DFT results

| formula | space group | case | method | remark | result | lab value |
|---|---|---|---|---|---|---|
| orthorhombic SnPtO4 | Cmmm | (100) in-plane biaxial strain of +1.5% | HSEsol | - | theoretical energy gap 1.47 eV | - |
| BaAg2GeSi | I4mm | - | PBEsol+SOC | - | theoretical energy gap 0.00 eV | - |
| tetragonal Cs2NaInClF5 | I4mm | - | PET-OMat-S+D3(BJ) (machine-learned potential) | - | K0 30 GPa | - |
| nickel | - | (110) in-plane biaxial strain of +0.5% | LDA | - | N(E) within ~0.2 eV of EF 1.663 states/eV per atom; avg. Fermi velocity vF 2.853 10⁵ m/s; spin polarization around the Fermi energy -78.63 %; maximum atom-resolved spin moment 0.601 μB; magnetocrystalline anisotropy K per atom (K > 0 for an easy axis) 0.009 meV atom⁻¹; K_MCA (> 0 for an easy axis) 0.143 MJ/m³ | unstrained Ni (Fm-3m): ordered moment = 0.6 μB (for Ni, reduced to saturation at 0 K); unstrained Ni (fcc, Fm-3m): magnetic anisotropy constant = -0.005 MJ/m³ (298 K, K1) |
| triclinic niobium trisulfide | - | (001) in-plane biaxial strain of -0.8% | r²SCAN+D3(BJ) | - | theoretical energy gap 0.47 eV | unstrained NbS3 (P-1): band gap = 1.0 eV (photoconduction edge) |
| tetragonal Pd6AuAg | P4/mmm | - | HISS+SOC | - | V/N 15.5 Å³/atom | - |
| monoclinic Sn9Ge3Si8 | C2 | - | PBEsol+D3 | - | theoretical energy gap 0.00 eV | - |
| rhombohedral Sr2CoGe | R3m | under uniaxial strain of +1% in the [0001] direction | r²SCAN | - | V/N 31.1 Å³/atom | - |
| triclinic C12H12Cl4AuN2 | P-1 | external pressure of 0.5 GPa | r²SCAN | - | N(E) within ~0.4 eV of EF 0.117 states/eV per atom | - |
| tetragonal W3MoO12 | I4mm | under uniaxial strain of -1.2% in the [100] direction | evGW0@r²SCAN | - | theoretical energy gap 1.25 eV | - |
| orthorhombic Ag2InSbSe4 | Cccm | - | PBEsol | - | V/N 22.2 Å³/atom | - |
| Fe2Mo | P63/mmc | +1.5% biaxial strain in the (11-20) plane | EAM (force field) | - | strain energy per atom 6.538 meV atom⁻¹; ⟨σ∥⟩ (tension positive) 5.303 GPa | - |
| tetragonal CsNa2NbO4 | I-42m | - | PBEsol | - | V/N 17.7 Å³/atom | - |
| Ti2Al7 | Fmmm | - | r²SCAN | - | theoretical energy gap 0.00 eV | - |
| trigonal Cd3ZnSeTe3 | P3m1 | - | PET-OMat-S (machine-learned potential) | - | E_f -0.49 eV per atom | - |
| orthorhombic SrNa2SiTe4 | I222 | cell parameters taken from SrAg2SiTe4 | r²SCAN | - | theoretical energy gap 1.19 eV | - |
| tetragonal PdMn | P4/mmm | - | PBEsol+DMFT | - | largest long-lived d-shell local moment in the paramagnetic state 3.844 μB; max. instantaneous d moment 3.945 μB | - |
| triclinic Sc2Al3SiGe | P-1 | P-1 ordering, 0% unlike pairs | PBEsol | - | V/N 17.0 Å³/atom | - |
| tetragonal Ca2MgAg4Ga3 | P-4m2 | - | r²SCAN | - | E_f -0.29 eV per atom | - |
| monoclinic Fe5Si | C2/m | in the ferromagnetic phase | LDA | - | V/N 10.4 Å³/atom | - |
| monoclinic Ag2ZnSiO4 | C2/m | - | MACE-MPA-0 (machine-learned potential) | - | V/N 12.0 Å³/atom | Ag2ZnSiO4 (Pc): volume = 12.98 Å³/atom (diffraction) |
| monoclinic Ag2CdSnTeS2Se | Cm | - | MS2 | doubtful: the gap is so narrow that the bands may be crossed or inverted | theoretical energy gap 0.13 eV | - |
| tetragonal Ta5Mn4Co | P4/mmm | - | r²SCAN | - | net spin moment 0.17 μB per atom | - |
| rhombohedral ZrHf2SiC4 | R3m | - | HSE06 | doubtful: it includes the strain energy of another functional's geometry | E_f -0.52 eV per atom | - |